DFT results

r²SCAN+U gives CrNiO3 in No. 155 a formation energy per atom of -1.69 eV atom⁻¹.
In experiments on FeNaO2 (phase not stated), the density is 4.05 g/cm³. r²SCAN+U predicts that FeNaO2 in No. 92 has a volumetric mass density of 3.31 g/cm³ and an energy relative to competing phases of 10 meV per atom.
r2SCAN gives AsRbSr in No. 129 a lattice mismatch strain on Si(001) (best symmetry-preserving match) of 0.2 %, a minimum matching area on Si(001) within 2% lattice mismatch of 30 Å² and an epitaxial strain on Si(001) (best simple match) of 0.2 %.
r2SCAN predicts that Mn6NiSnZn in No. 8 has a net magnetization of 0.07 μ_B/atom.
In the lab, MnO (Fm-3m) shows a volume of 10.97 Å³/atom (diffraction). r²SCAN+U gives MnO in No. 223 a cell volume per atom of 16.3 Å3/atom.
r2SCAN predicts that YZnAsO in P63mc has a cell volume per atom of 17.7 Å3/atom.
r2SCAN gives Co2FeMn in No. 225 a volumetric mass density of 8.26 g/cm³, an atomisation energy per atom of 4.54 eV atom⁻¹ and a DOS at EF of 0.39 per eV per atom.
r2SCAN predicts that BeCo5MnSi in No. 123 has a formation energy per atom of -0.25 eV atom⁻¹.
In the lab, LiMnO2 (I41/amd) shows a volume of 9.22 Å³/atom (diffraction). r²SCAN+U predicts that tetragonal LiMnO2 in I41/amd has a cell volume per atom of 9.2 Å3/atom.
r2SCAN gives CoMnSe2 in No. 122 a volumetric mass density of 4.92 g/cm³, an energy relative to competing phases of 5 meV per atom and an atomisation energy per atom of 3.87 eV atom⁻¹.
r2SCAN predicts that AlMnNi in No. 107 has a net magnetization of 0.00 μ_B/atom.
r2SCAN gives Co2Mg2NiSe5 in No. 119 a cell volume per atom of 22.9 Å3/atom.
In experiments on HfO3Sr (Pnma), the band gap is 6.1 eV (film, spectroscopic ellipsometry). HSE06 predicts that HfO3Sr in No. 62 has a calculated smallest valence-to-conduction band separation at the same k-point of 5.85 eV.
r2SCAN predicts that Ba2O4Tc in No. 139 has a cell volume per atom of 15.5 Å3/atom.
PBE gives Be3Co13Mn2Si2 in No. 139 a formation energy per atom of -0.21 eV atom⁻¹.
r2SCAN gives zinc-blende MnSe in F-43m a lattice mismatch strain on Fe(001) (best symmetry-preserving match) of 1.9 %, a minimum matching area on Fe(001) within 2% lattice mismatch of 16 Å², an epitaxial strain on Fe(001) (best simple symmetry-preserving lattice match) of 1.9 % and an epitaxial strain on Fe(001) (best simple match) of 1.9 %.